We ran HSE06 on Ba3WN4 (Pbca) and found that its calculated smallest direct band-gap energy Eg,dir is 2.93 eV.
When a (114)-oriented surface of tetragonal Hf4Ni3P8 (#115) (without spin polarization) is calculated with r²SCAN, the E_surf is 1.35 J/m².
We ran r²SCAN on FeIrO4 (Cmmm) and found that its calculated density is 8.24 g cm⁻³, its E_hull (compound itself excluded from the hull) is 1 meV/atom, its cohesive energy of the solid is 5.05 eV atom⁻¹ and its DOS at the Fermi level is 0.15 per eV per atom.
When a (001)-oriented surface of tetragonal Ba2Ca2Sb2O (#139) is calculated with r2SCAN+rVV10, the VBM depth below vacuum is 2.76 eV.
We ran r2SCAN+D4 on C6H10S (C2/c) and found that its modulus of rigidity (G) is 4 GPa and its E-modulus is 10 GPa.
We ran r²SCAN on tetragonal YAgHg2F8 (#139) and found that its modulus of rigidity (G) is 22.1 GPa and its E-modulus is 61.6 GPa.
When monoclinic tricalcium tungstate (#14) is calculated with r2SCAN+U, the formation energy per atom is -3.06 eV atom⁻¹. Experimentally, Ca3WO6 (P21/c) has a formation enthalpy of -2930.5 kJ/mol, or -3.0372 eV/atom (298 K).
We ran HSE06+D3 on kesterite Cu2ZnSiTe4 and found that its calculated smallest direct band-gap energy Eg,dir is 1.71 eV, its calculated energy gap including spin-orbit interaction is 1.23 eV, its calculated density is 5.94 g cm⁻³ and its E_hull (compound itself excluded from the hull) is -10 meV/atom. In experiments on Cu2ZnSiTe4 (stannite, I-42m), the band gap is 1.47 eV (300 K, direct) and the density is 5.77 g/cm³ (300 K, X-ray). In experiments on Cu2ZnSiTe4 (tetragonal, I-42m), the band gap is 1.47 eV.
We ran r²SCAN on a (001)-oriented surface of orthorhombic CaRh5P3 (#63) and found that its E_surf is 1.43 J/m².
We ran HSE06, with r2SCAN's spin-orbit correction on trigonal ordered MoSe0.5S1.5 (#156) and found that its calculated absorber band gap in the cell is 1.16 eV. Experimentally, MoSe0.5S1.5 (alloy, P63/mmc) has an optical gap of 1.79 eV (1 layer, photoluminescence).
When cobalt blue (CoAl2O4) is calculated with HSE06, the maximum atomic magnetic moment μ_max is 2.50 μB, the magnetization is 0.00 T and the energy advantage of parallel spin alignment over the best alternative arrangement is -10 meV per magnetic atom. Experiment gives it an ordered moment of 1.9 μB (spinel, for Co, collinear, along [001]).
When tetragonal CuGa2AsTe2 (#119) is calculated with AMSET (on r2SCAN's bands), the μe in the photovoltaic cell is 6243.9 cm² V⁻¹ s⁻¹ and the hole mobility (μh) of the cell's absorber is 412.1 cm² V⁻¹ s⁻¹.
We ran r2SCAN+rVV10, against HSE06's band edges on S vacancy in Zn5SeS4 (P3m1) and found that its position of the defect's donor level below E_CBM is 1.94 eV, its acceptor transition level relative to the valence band maximum is 2.31 eV and its depth of the deepest CTL from the closest band edge is 0.84 eV.
We ran r²SCAN on orthorhombic TaWSi (#62) and found that its calculated Eg is 0.00 eV.
We ran r2SCAN+DMFT at 600 K with J = 1 eV and a fixed double counting on cubic Mn2VGe (#225) (j: 1.0, double counting: fixed, kelvin: 600) and found that its proportion of states on the magnetic ions at the poorer edge of the DMFT band gap, defined as 0 if the gap is absent or set by a broad band is 0.00 %.
We ran r²SCAN on cubic Ti2MnCu (#225) and found that its formation energy per atom is -0.07 eV atom⁻¹.
When monoclinic Hf2CoAs (#11) is calculated with r²SCAN, the formation energy per atom is -0.76 eV atom⁻¹.
When tetragonal SrMg4Ge3 (#123) is calculated with r²SCAN, the calculated density is 3.70 g cm⁻³, the E_hull (compound itself excluded from the hull) is 0 meV/atom, the cohesive energy of the solid is 3.00 eV atom⁻¹ and the DOS at the Fermi level is 0.10 per eV per atom.
When rhombohedral Ag3SbTe3 (#148) is calculated with a photovoltaic cell's simulation (drift-diffusion, with HSE06's gap and AMSET on r2SCAN's bands), the PCE under solar illumination is 6.01 %, the fill factor under solar illumination is 57 %, the short-circuit current per unit incident power under solar illumination is 422 mA/W and the open-circuit voltage (VOC) in sunlight is 0.25 V.
When Hf2CS MAX phase (#194) is calculated with r²SCAN, the average volume per atom is 14.8 Å^3/atom.
We ran r²SCAN on a (211)-oriented surface of cubic HfZn (#221) and found that its E_surf is 2.05 J/m².
When the (20-1) surface of Au6Ga5 (Cm) is calculated with r²SCAN, the E_surf is 0.53 J/m².
When orthorhombic V2Rh5Si (#55) is calculated with r²SCAN, the modulus of rigidity (G) is 98 GPa and the E-modulus is 259 GPa.
When SrNi4O8 (R-3m) is calculated with HSE06, the calculated smallest direct band-gap energy Eg,dir is 1.71 eV, the calculated density is 4.54 g cm⁻³ and the E_hull (compound itself excluded from the hull) is 99 meV/atom.
When a (112)-oriented surface of tetragonal tribarium silicate (#140) is calculated with r²SCAN (remark: may be polar), the E_surf is 1.47 J/m².
We ran r²SCAN on a (010)-oriented surface of tetragonal MnRh4Sn6 (#121) and found that its E_surf is 1.09 J/m².
When orthorhombic Ca2BN2F (#62) is calculated with diffusion Monte Carlo on cohesion (with LDA's fixed nodes), the E_coh (DMC) is 5.45 eV atom⁻¹.
We ran r²SCAN on AgInTe2 (I-42d) and found that its calculated Eg is 0.55 eV. Measurements on AgInTe2 (I-42d) find a band gap of 0.95 eV (300 K, thermal gap).
When full-Heusler Co2FeSn is calculated with r²SCAN, the total magnetic moment per atom is 1.50 μB/atom. As measured, Co2FeSn (Fm-3m) has a saturation moment per atom of 1.295 μB (film, 5 K, magnetometry).
We ran r2SCAN+rVV10 on the (11-20) surface of CdAlBiTe (R3m) and found that its VBM depth below vacuum is 4.97 eV.
When orthorhombic magnesium orthovanadate (#64) is calculated with r²SCAN, the modulus of rigidity (G) is 71 GPa and the E-modulus is 177 GPa.
When cubic nickel (#225) (without spin polarization) is calculated with r²SCAN, the calculated density is 9.38 g cm⁻³, the cohesive energy of the solid is 4.53 eV atom⁻¹ and the DOS at the Fermi level is 3.422 per eV per atom. As measured, Ni (Fm-3m) has a density of 8.9 g/cm³ (fibre) and a cohesive energy of 102.8 kcal/mol (298 K).